First-principles data

* intermetallic Nb$_5$Ag$_2$ (space group I4/mmm): PET-OMat-S (machine-learned potential) lowest zone-center optical phonon frequency (negative if imaginary) 44.48 cm^-1
* CoPd3Sn4 (space group P-3m1): r2SCAN C33 212.2 GPa, C44 68.93 GPa, Poisson's ratio from the Hill-averaged bulk and shear moduli 0.337, polycrystalline longitudinal sound velocity 4.447 km/s
* InAl$_4$P$_4$N (space group Imm2): PBEsol calculated lowest direct bandgap 1.016 eV
* C$_{20}$H$_8$N$_2$S$_4$ (space group P2$_1$), at 1.5 GPa: r2SCAN+D3(BJ) (remark: doubtful) hole effective mass m$_h$* harmonically averaged over directions 1.692 m_0
* TiNbAlC (titanium niobium aluminum carbide) (space group P-3m1): r2SCAN V/N 14.2 A^3/atom
* Ce$_3$Ni$_2$B$_2$N$_3$ (space group I4/mmm): HSE06 calculated band gap 0.00 eV
* intermetallic MgScTa (space group I4mm): HSE06 electronic DOS in a window of about ±0.2 eV centered on the Fermi energy 0.322 states/eV per atom, average v$_F$ 3.939 10⁵ m/s
* Lu$_2$S$_3$ (lutetium sesquisulfide) (space group R-3m), +2% biaxial strain in the (0001) plane: MS1 conduction-band effective mass 0.64 m_0
* intermetallic Ta$_3$Co (space group Cmmm), at 8 GPa: optB88-vdW electronic DOS in a window of about ±0.2 eV centered on the Fermi energy 1.098 states/eV per atom, average v$_F$ 3.072 10⁵ m/s
* intermetallic CoNiCu$_3$ (space group Imm2): PBEsol magnetization M 0.41 μ_B/atom
* NaNiF3 (space group Pm-3m): PBEsol maximum atom-resolved spin moment 1.518 Bohr magnetons [measured: NaNiF3 (orthorhombic, Pnma): ordered moment = 2 μB (for Ni, 4.2 K)]
* HfTi$_2$VO$_8$ (hafnium titanium vanadium oxide) (space group C222), +1.6% biaxial strain in the (100) plane, other dimensions held: HSE06 magnetization M 0.08 μ_B/atom
* SrNbF$_6$ (strontium niobium fluoride) (space group Fm-3m): PBEsol (remark: doubtful: the average over energy may be far from the value at the Fermi level itself, and can even change the other way) electronic DOS in a window of about ±0.2 eV centered on the Fermi energy 1.747 states/eV per atom
* NbMo$_2$S$_3$Te$_2$Se (space group Cm): HSE06+D3(BJ) calculated band gap 0.00 eV
* intermetallic Cu$_3$IrCd$_8$ (space group Pm-3m): r2SCAN+SOC calculated band gap 0.00 eV
* MgCdSSe (space group R3m), +1.5% uniaxial strain along [0001]: r2SCAN E$_{strained}$ − E$_{unstrained}$ 1.240 meV per atom, uniaxial stress (tension positive) 1.039 GPa
* intermetallic VCo$_2$Pt (space group P4/mmm): PBEsol lowest zone-center optical phonon frequency (negative if imaginary) 103.8 cm^-1
* intermetallic Mg$_3$GaSn$_4$ (space group Pmmm): rMS-RPBEl electronic DOS in a window of about ±0.2 eV centered on the Fermi energy 0.432 states/eV per atom
* intermetallic Ir$_2$Ni (space group Fmmm): PBEsol+DMFT long-time d-shell moment in the paramagnet (maximum over sites) 0.123 Bohr magnetons, instantaneous d-shell moment (maximum over sites) 1.058 Bohr magnetons, m*/m$_{band}$ 1.183
* Lu$_2$NBi (space group P4/nmm): PBEsol (remark: without LO-TO splitting) highest optical phonon frequency at Γ 522 cm^-1
* ScIn3S6 (space group R-3), +0.5% biaxial strain in the (10-10) plane: HSE06 calculated lowest direct bandgap 2.174 eV
* Ba$_4$Cu$_8$SnBiAs$_6$ (space group I-42m): r2SCAN electronic DOS in a window of about ±0.4 eV centered on the Fermi energy 0.331 states/eV per atom
* FeCl2 (space group R-3m): rev-vdW-DF2 magnetization M 1.33 μ_B/atom [measured: saturation moment per atom = 1.467 μB (single crystal, in a saturating field, 4.2 K, saturation magnetisation above the metamagnetic transition)]
* intermetallic TaCo$_3$ (space group P6$_3$/mmc): HSE06 heat of formation 0.27 eV atom⁻¹
* intermetallic Ti$_5$Pt (space group Cmmm), +3% uniaxial strain along [010]: PBEsol electronic DOS in a window of about ±0.2 eV centered on the Fermi energy 1.244 states/eV per atom, E$_{strained}$ − E$_{unstrained}$ 4.469 meV per atom, uniaxial stress (tension positive) 3.702 GPa
* SrLiSb (strontium lithium antimonide) (space group P6$_3$/mmc): LDA bulk modulus K 40 GPa
* CH$_7$N$_7$O$_4$ (space group Pc): PET-OMAD-S+D3(BJ) (machine-learned potential) V/N 8.9 A^3/atom [measured: volume = 9.59 Å³/atom (293 K, diffraction)]
* C₃H₅AuFN (space group P2₁/m): HSE06+D3 density ρ 3.651 g cm⁻³, mean NN distance 1.254 Å, a-axis lattice constant 4.362 Å, unit-cell edge length b 6.122 Å, lattice constant c 9.235 Å, lattice parameter β (conventional cell) 91.05 degrees
* Se (elemental selenium) (space group C2/c), +1% biaxial strain in the (001) plane: rev-vdW-DF2 conduction-band effective mass 0.67 m_0
* BaVSe3 (space group Pm-3m): r2SCAN-L electronic DOS in a window of about ±0.2 eV centered on the Fermi energy 1.097 states/eV per atom, spin polarisation of the electronic states near the Fermi level 79.49 %, maximum atom-resolved spin moment 1.462 Bohr magnetons
* L12 Ni$_3$Sn (space group Pm-3m), +1% biaxial strain in the (001) plane, other dimensions held: SevenNet-l3i5 (machine-learned potential) E$_{strained}$ − E$_{unstrained}$ 2.727 meV per atom, direction-averaged in-plane stress σ$_{ip}$ (positive for tension) 3.279 GPa
* Ti3Co2NiSi3 (space group Cm), -0.75% biaxial strain in the (001) plane: optPBE-vdW electronic DOS in a window of about ±0.2 eV centered on the Fermi energy 0.552 states/eV per atom